Simulation summary

## NaYAsBr [R3m], (11-20) surface, 4.1 Å film
r²SCAN+rVV10 results
ionization potential (IP): 4.4 eV

## Ba$_2$LaNbO$_6$(0 1 0) surface [C2/m, monoclinic], 9.1-Å-thick slab
DFT (PBE) results
ionization potential (IP): 4.7 eV

## zinc-blende ZnSe [F-43m], (110) surface, 10.0 Å film
PBE+D4 results
ionization potential (IP): 5.6 eV
expt.: ionisation energy 6.82 eV ((110) face)

## ordered Ga$_{0.6}$Al$_{0.4}$As(1 0 0) surface [Imm2, orthorhombic], 8.1-Å-thick slab
SCAN results
ionization potential (IP): 5.4 eV

## In3Ga2AlP6 [C2], (100) surface, 12.0 Å film
HSE06@PBE results
ionization potential (IP): 5.8 eV

## WZ gallium(III) arsenide(10$\bar{1}$0) surface, 14.1-Å-thick slab
DFT (PBEsol) results
ionization potential (IP): 4.9 eV
expt.: GaAs (F-43m): ionisation energy 5.5 eV (sum of gap and electron affinity)

## ordered In$_{0.4}$Ga$_{0.4}$Al$_{0.2}$Sb(11$\bar{2}$0) surface [R3m, rhombohedral], 9.0-Å-thick slab
DFT (PBE) results
ionization potential (IP): 4.6 eV

## H$_4$MgMnO$_4$, two-dimensional crystal
HSE06 hybrid DFT results
remark: not the ground state
ionization potential (IP): 3.2 eV